{"formula": "CaCuS2SeY", "sg": "Cmcm, no. 63", "xc": "GW (G0W0 from r²SCAN)", "calculated minimum direct band gap [eV]": 2.59, "Z_VBM": 0.74, "Z(CBM)": 0.79, "calculated Eg (with SOC) [eV]": 2.51, "calculated direct band gap with SOC [eV]": 2.57}
{"formula": "half-Heusler ScNiSb", "sg": "F-43m", "xc": "GW (G0W0 from r²SCAN)", "calculated minimum direct band gap [eV]": 1.45, "calculated Eg (with SOC) [eV]": 0.43, "calculated direct band gap with SOC [eV]": 1.42, "measured": "band gap = 0.38 eV (Arrhenius fit of resistivity)"}
{"formula": "Co3FeMgO8", "sg": "C2/m, no. 12", "xc": "DFT-HSE06", "calculated minimum direct band gap [eV]": 2.52}
{"formula": "pyrite-type RuS2", "sg": "Pa-3, no. 205", "case": "r2SCAN-optimized structure", "xc": "evGW0", "calculated minimum direct band gap [eV]": 1.42, "measured": "smallest direct gap = 1.85 eV"}
{"formula": "chalcopyrite AgGaSe2", "case": "r2SCAN-optimized structure", "xc": "G0W0 from HSE06", "calculated minimum direct band gap [eV]": 1.89, "measured": "band gap = 1.8 eV (chalcopyrite, 298 K, direct)"}
{"formula": "AgCuHgSnTe4", "sg": "I-4", "xc": "GW (G0W0 from HSE06)", "calculated minimum direct band gap [eV]": 0.37}
{"formula": "Ag2InGaS4", "sg": "I-4", "xc": "GW (G0W0 from r²SCAN)", "calculated minimum direct band gap [eV]": 2.10, "calculated Eg (with SOC) [eV]": 2.09, "calculated direct band gap with SOC [eV]": 2.09}
{"formula": "AgIO3", "sg": "Pca21, no. 29", "case": "r2SCAN+rVV10 optimized structure", "xc": "G0W0 from HSE06", "calculated minimum direct band gap [eV]": 5.00, "measured": "band gap = 3.4 eV (approximate value)"}